β-TiBr3 (P63/mcm): theory against experiment

Lattice constant c
- calculated, PBE+D3(BJ): 5.886 Å
- calculated, r2SCAN+D3(BJ): 5.902 Å
- measured: 6.095 Å (powder)

Lattice constant a
- calculated, r2SCAN+D3(BJ): 6.608 Å
- calculated, PBE+D3(BJ): 6.553 Å
- measured: 6.595 Å (powder)